HSE06 predicts that ordered Sn0.25Si0.75S2 [#5] (shear strain of +3.6% between the [010] and [001] directions) has a calculated band gap of 3.34 eV.

PBE predicts that LaRh3Ga2 [P6/mmm] has a calculated band gap of 0.00 eV.

PBE gives ScInAlN3 [I4mm] a calculated band gap of 0.89 eV.

rVV10 predicts that ordered In0.5Ga0.5Se [#160] has a calculated band gap of 0.21 eV.

PBE gives Al7Ni [#65] (-3% strain along the [100] axis, no transverse cell relaxation) a calculated band gap of 0.00 eV.

PBE gives HfSiO4 [P2] a calculated band gap of 4.82 eV. Measurements on HfSiO4 (amorphous) find a band gap of 6.0 eV.

GW (G0W0 from LDA) gives hexagonal diamond elemental silicon (under biaxial strain of -2.25% in the (0001) plane, other dimensions fixed) a calculated band gap of 0.97 eV. Measurements on unstrained Si (4-layer polytype, P63/mmc) find a band gap of 1.2 eV (optical transmission).

PBEsol predicts that 33R-carborundum [#160] (uniaxially strained by -1.6% along [0001]) has a calculated band gap of 1.79 eV. Experiment gives unstrained SiC (33R, R3m) a band gap of 3.0 eV.

GFN1-xTB (tight binding) predicts that Nb3WS8 [#187] (under biaxial strain of +1% in the (0001) plane) has a calculated band gap of 0.00 eV.

PBE predicts that Pd2NI [#77] has a calculated band gap of 0.00 eV.

WC predicts that ordered In0.5Ga0.5S [#160] (cell parameters taken from InGaSe2) has a calculated band gap of 0.40 eV.

PBE gives Ag2BaGeS4 [#121] (under biaxial strain of +1% in the (001) plane) a calculated band gap of 0.39 eV. In the lab, unstrained Ag2BaGeS4 (tetragonal, I-42m) shows a band gap of 2.02 eV.

PBEsol predicts that HfSc2SrO6 [#44] has a calculated band gap of 3.86 eV.

r²SCAN gives a sheet of PtSe a calculated band gap of 0.00 eV.

PBE predicts that Y3CF5 [P-62m] has a calculated band gap of 1.26 eV.

HSEsol gives hafnium dioxide (HfO2) [#61] a calculated band gap of 5.96 eV. Experiment gives HfO2 (monoclinic, P21/c) a band gap of 5.7 eV.

HSE03 gives Cu2CsCl3 [#63] a calculated band gap of 3.50 eV. In the lab, Cu2CsCl3 (Cmcm) shows an optical gap of 4.33 eV (film, 90 K, optical absorption).

PW91 gives MoZrN2 [#123] (cell parameters taken from ZrHfN2) a calculated band gap of 0.00 eV.

PBE gives Al2GaInSb4 [#8] a calculated band gap of 0.18 eV.

r²SCAN predicts that Ru2Co2Ni [R3m] has a calculated band gap of 0.00 eV.

PBE gives In2CuAg5 [#25] (shear strain of +3.6% between the [100] and [001] directions) a calculated band gap of 0.00 eV.

GFN1-xTB (tight binding) predicts that α-trisilicon tetranitride (uniaxially strained by -1% along [0001]) has a calculated band gap of 4.69 eV. In experiments on unstrained Si3N4 (P31c), the optical gap is 5.6 eV (powder, diffuse reflectance edge).

PBE+D3(BJ) gives GeSiC2 [R3m] a calculated band gap of 1.44 eV.

PBE gives hcp elemental cadmium [#194] (under biaxial strain of +2% in the (0001) plane) a calculated band gap of 0.00 eV. Experiment gives unstrained Cd (P63/mmc) a band gap of 0 eV (a metal, no gap).